First-principles data

formula & space group & case & method & remark & result & measured \\
\hline
InGaAlP3 & Cm & -4.5% uniaxial strain along [010] & PBE & doubtful & static permittivity 12.5 & - \\
Ga2AlSb3 & I-4m2 & - & PBEsol & - & shear modulus (Hill average) 30.38 GPa; Young's modulus (Hill average) 76.37 GPa; elastic constant C11 98.17 GPa; elastic constant C12 20.78 GPa; elastic constant C13 38.27 GPa & - \\
CdZnGe2O6 & R3 & - & HSE06@PBE & - & calculated band gap 3.26 eV & - \\
Heusler ZrCo2Sn & Fm-3m & - & LDA (VWN) & - & calculated band gap 0.00 eV & - \\
TiSiO4 & F-43m & - & PBE & - & lattice constant a 7.949 Å; density 1.851 g/cm³; mean distance to the nearest neighbour 1.662 Å & - \\
ZrNiSi2 & Pmc21 & +1.5% biaxial strain in the (100) plane, other dimensions held & MACE-MPA-0 (machine-learned potential) & - & energy relative to the unstrained cell 7.415 meV/atom; mean in-plane stress, positive in tension 5.102 GPa & - \\
Zr2CN & Imma & - & LDA & - & density of states within about 0.4 eV of the Fermi level 0.249 states/eV per atom & - \\
trigonal Te & - & -2% biaxial strain in the (0001) plane & CHGNet 0.3.0 (machine-learned potential) & doubtful: it relaxed to a cell whose proportions differ from the given one's by over 8% & volume 37.4 Å³/atom & unstrained Te (P3121): volume 34.00 Å³/atom (diffraction) \\
KLaTi2O6 & Pmm2 & +5.4% shear strain between [001] and [010] & PET-MAD-S 1.6 (machine-learned potential) & - & energy relative to the unstrained cell 11.02 meV/atom; shear stress 5.473 GPa & - \\
ordered Sn0.375Ge0.375Si0.25 & P3m1 & - & LDA & - & lowest optical phonon at the zone centre (negative if imaginary) 34.02 cm⁻¹ & - \\
Hf3ZrCN3 & R3m & +0.5% uniaxial strain along [0001] & PBE & - & volume 12.1 Å³/atom & - \\
Li4CaCdGe2 & R-3m & +1% biaxial strain in the (0001) plane & PBE & - & density of states within about 0.2 eV of the Fermi level 0.241 states/eV per atom; energy relative to the unstrained cell 0.742 meV/atom; mean in-plane stress, positive in tension 0.729 GPa & - \\